formula, case, theory, volume [Å³ per atom], experimental value
B1 NbC, +1.5% uniaxial strain parallel to [001], MEAM (force field), 11.9, unstrained NbC (Fm-3m): volume 11.16 Å³/atom (diffraction)
D022 TaAl3, (110) in-plane biaxial strain of -2.4%, DFT-PBEsol, 15.0, "unstrained TaAl3 (I4/mmm): volume 15.75 Å³/atom (293 K, diffraction)"